Computed values

Task: estimate the r²SCAN result for Na₃Co₂SiO₆ in C2/m.
Answer: theoretical minimum direct energy gap 0.66 eV

Q: What does HSE give for K2Pb2TeSe2 in I212121?
A: The theoretical minimum direct energy gap is 1.37 eV.

Task: estimate the HSE result for SrBiO₂Cl in Cmcm.
Answer: theoretical minimum direct energy gap 4.65 eV
In experiments on it, the band gap is 3.5 eV (powder).

Q: What does HSE give for CrSnF₈ in Cmmm?
A: The theoretical minimum direct energy gap is 2.62 eV.

Task: estimate the HSE result for Te₁₅Br₂Cl₂ in P1.
Answer: theoretical minimum direct energy gap 1.05 eV

Task: estimate the r²SCAN result for EuClF (europium fluorochloride) in P4/nmm.
Answer: theoretical minimum direct energy gap 1.11 eV

Task: estimate the r²SCAN+U result for Mg3FeO4 in R-3m.
Answer: theoretical minimum direct energy gap 1.74 eV

Task: estimate the r²SCAN+D4 result for SCl₄ (sulfur tetrachloride) in P2/c.
Answer: theoretical minimum direct energy gap 1.52 eV

Task: estimate the r²SCAN result for SrTcO₃ in Pm3̄m.
Answer: theoretical minimum direct energy gap 1.61 eV

Task: estimate the HSE result for LuBiO₃ in R3̄.
Answer: theoretical minimum direct energy gap 4.24 eV

Task: estimate the HSE result for TlCuS in Pnma.
Answer: theoretical minimum direct energy gap 1.10 eV and theoretical E_g^SOC 0.39 eV

Q: What does r²SCAN+rVV10 give for Tl5V2Cl9 in F222?
A: The theoretical minimum direct energy gap is 1.62 eV.

Q: What does HSE give for RhTeBr in P3m1?
A: The theoretical minimum direct energy gap is 2.04 eV.

Task: estimate the r²SCAN+U result for FePaO₄ in I4₁/amd.
Answer: theoretical minimum direct energy gap 2.61 eV

Q: What does r²SCAN give for NaNi2Te3 in R-3m?
A: The theoretical minimum direct energy gap is 0.11 eV.

Task: estimate the HSE result for CsTl4Br3Cl2 in R-3m.
Answer: theoretical minimum direct energy gap 3.33 eV